Simulation summary

According to DFT (PBEsol), Ca₄Te₃Se in Pm3̄m (remark: without LO-TO splitting) has a highest optical phonon frequency at Γ of 190 cm-1.

According to HSE06 hybrid DFT, NaBiTi₂O₆ (BNT) in R3 has a calculated band gap of 4.06 eV. Measurements on Bi0.5Na0.5TiO3 (rhombohedral perovskite, R3c) find a band gap of 3.07 eV (powder, UV-vis absorption).

According to DFT (PBEsol), the calcium copper lead oxide CaCuPbO₄ in I4mm has a ΔE_f of -1.38 eV atom⁻¹.

At the DFT (PBE) level, InAlPAs in P3m1 shows a cell parameter a of 4.108 Å, a unit-cell parameter c of 6.807 Å, a D_calc of 4.134 g/cm3, an average nearest-neighbour interatomic distance of 2.500 Å, a minimum first-shell distance around P of 2.470 Å and a maximum first-shell P–neighbour separation r_max of 2.585 Å.

At the DFT-LDA level, the scandium strontium tin oxide Sc₂SrSnO₆ in R3 (remark: doubtful: it includes the strain energy of another functional's geometry) shows a ΔE_f of -3.26 eV atom⁻¹.

According to DFT (PBE), ramsdellite MnO2 in Pnma (-3% biaxial strain in the (001) plane) (remark: doubtful) has an electron effective mass of 2.20 mₑ.

According to DFT (PBEsol), CoAgAl2 in P4/mmm (remark: without LO-TO splitting) has a highest optical phonon frequency at Γ of 354 cm-1.

According to DFT (PBEsol), the titanium tantalum silicide TiTaSi₄ in Amm2 (+0.5% uniaxial deformation along [010]) has an atomic volume of 14.3 Å³ per atom.

At the HSE06 hybrid DFT level, Pb2SnSe3 in P-3m1 shows a calculated smallest direct gap of 0.538 eV. Experiment gives Pb2SnSe3 (alloy, Fm-3m) a band gap of 0.1 eV (film, doped, 2 K, infrared Landau-level magneto-spectroscopy).

According to PBE0, ZrHfSi₂O₈ in P2 (with the lattice vectors of HfTiSi₂O₈) has a calculated band gap of 6.19 eV.

At the DFT (PBE) level, GdB5C in P4mm shows an atomic volume of 9.5 Å³ per atom.

At the r2SCAN meta-GGA level, In₂Ni₃S₂ shandite shows a DOS within ~0.2 eV of E_F of 0.404 states/eV per atom.

According to DFT-LDA, hydrophilite (calcium dichloride) has a softest optical mode frequency at q = 0 (negative if unstable) of 62.47 cm-1.

At the r2SCAN meta-GGA level, LaSO in Cmce (uniaxial strain ∥ [100]: +1.5%, transverse dimensions constant) shows a calculated smallest direct gap of 2.319 eV.

According to PBE+D3(BJ), the titanium platinum selenide TiPtSe₄ in P2/m has a cell parameter a of 5.645 Å, a lattice parameter b of 3.644 Å, a unit-cell parameter c of 6.046 Å, a D_calc of 7.465 g/cm3, an average nearest-neighbour interatomic distance of 2.539 Å and a β angle of the conventional unit cell of 91.64 °.

At the SevenNet-0 (machine-learned potential) level, the magnesium zirconium titanium oxide Mg₂ZrTiO₆ in P4mm shows a softest optical mode frequency at q = 0 (negative if unstable) of -48.72 cm-1.